Computed values

According to rev-vdW-DF2, tin monoxide (SnO) (Cmc2$_1$) has a calculated band gap of 1.33 eV. As measured, SnO (P4/nmm) has a band gap of 0.7 eV.
At the PET-MAD-S 1.6 (machine-learned potential) level, Rh$_6$ScC$_2$Se$_2$ (Pm) (remark: without LO-TO splitting) shows a highest Γ-point phonon frequency of 719 cm⁻¹.
According to DFT (PBEsol), HgPbSeTe (R3m) has an incompressibility of 49 GPa.
At the PBEsol+SOC level, AlW$_2$N (P6$_3$/mmc) shows a total DOS at the Fermi energy of 0.464 states/eV per atom.
According to PBE+D3(BJ), rock-salt calcium oxide (9 GPa) (remark: without LO-TO splitting) has a highest Γ-point phonon frequency of 333 cm⁻¹. In the lab, CaO (Fm-3m) at ambient pressure shows a highest zone-centre phonon of 295 cm⁻¹ (infrared dielectric response).
According to DFT (r2SCAN), lithium nickel oxide (LiNiO$_2$) (C2/m) has a magnetization M of 0.25 Bohr magnetons per atom.
At the DFT (PBE) level, delta-Al$_3$Pd$_2$ shows a cell volume per atom of 16.4 Å^3/atom.
At the hybrid DFT (HSE06) level, a nanosheet of ordered Bi$_2$S$_{1.5}$Te$_{1.5}$ (in-plane ε$_{xx}$ = ε$_{yy}$ = +0.8%) shows an electron affinity of 4.95 eV.
At the DFT (PBEsol) level, SnInNi (P3m1) shows a calculated band gap of 0.00 eV.
According to DFT (PBE), hafnium oxide (HfO$_2$) (Pbca) ((001) in-plane biaxial strain of +1.6%) has a cell volume per atom of 11.9 Å^3/atom. When unstrained HfO2 (Pbca) is measured, the volume is 11.04 Å³/atom (diffraction).
According to GFN1-xTB (tight binding), Ge5Si9 (Cm) (+2.4% shear strain between [001] and [010]) (remark: doubtful: the gap is so narrow that the bands may be inverted) has a hole eff. mass (directional harmonic avg.) of 0.249 m_e.
According to PET-OMat-S (machine-learned potential), ordered Zr$_{0.125}$Ti$_{0.875}$Si (Amm2) has a formation energy of -0.54 eV atom⁻¹.
According to DFT (PBE), MoHfN$_2$ (P-3m1) has a cell volume per atom of 11.0 Å^3/atom.
At the DFT (r2SCAN) level, Li$_2$PNO$_2$ (Cmc2$_1$) (+3% equibiaxial strain in (010), other strain components zero) shows an electron band mass of 0.57 m_e.
According to DFT (PBEsol), SnSi2CGe2 (I-4m2) (+0.8% biaxial strain in the (001) plane) has a lattice parameter a of 3.710 Å, a c-axis lattice parameter of 16.58 Å, a D$_{calc}$ of 4.833 g/cc, a mean nearest-neighbor separation of 2.249 Å, a minimum first-shell coordination distance d$_{min}$ of C of 2.073 Å and a longest C–neighbour distance in the first coordination sphere of 2.073 Å.
At the HSE06@PBE level, In2Si2O7 (C2/m) (+1.2% uniaxial strain along [100]) shows a calculated band gap of 4.68 eV.
According to DFT-LDA, In2NSb (P-4m2) (remark: doubtful: it includes the strain energy of another functional's geometry) has a formation energy of 0.20 eV atom⁻¹.
According to DFT (PBE), TaFeLaKO$_6$ (F-43m) has a density of states within about 0.2 eV of the Fermi energy of 0.428 states/eV per atom, a spin polarisation in the vicinity of the Fermi level of -99.99 % and a largest local magnetic moment (spin contribution) of 0.904 μB.
At the DFT-LDA level, ReMoSe$_4$ (P-6m2) (using the MoReS$_4$ cell parameters) shows a density of states within about 0.2 eV of the Fermi energy of 0.461 states/eV per atom.
According to DFT (PBEsol), ordered Si$_{0.5}$Ge$_{0.5}$ (R3m) ((11-20) in-plane biaxial strain of -1%) has a calculated band gap of 0.22 eV. Experiment gives Si0.5Ge0.5 (alloy, amorphous) an optical gap of 1.43 eV (film, hydrogenated a-Si,Ge:H, about 50 at.% Ge, magnetron sputtered, Tauc plot).
At the DFT (PBEsol) level, Sc3In2N5 (R-3m) (-1% uniaxial strain along [0001]) shows a hole eff. mass (directional harmonic avg.) of 0.394 m_e, a strain energy per atom of 1.350 meV atom⁻¹ and a uniaxial stress (+ tensile, − compressive) of -3.464 GPa.
According to DFT (PBEsol), a sheet of Mo2S3Se has a hole eff. mass (directional harmonic avg.) of 0.605 m_e.
According to DFT (PBEsol), CaCu5-type Co$_5$La (P6/mmm) (+1.6% equibiaxial strain in (11-20), other strain components zero) has a mean nearest-neighbor separation of 2.507 Å, a minimum first-shell coordination distance d$_{min}$ of Co of 2.432 Å and a longest Co–neighbour distance in the first coordination sphere of 2.505 Å.
At the DFT-LDA level, cubic aluminum antimonide (uniaxial strain ∥ [111]: -3%) shows a cell volume per atom of 28.0 Å^3/atom. In experiments on unstrained AlSb (F-43m), the volume is 28.86 Å³/atom (diffraction).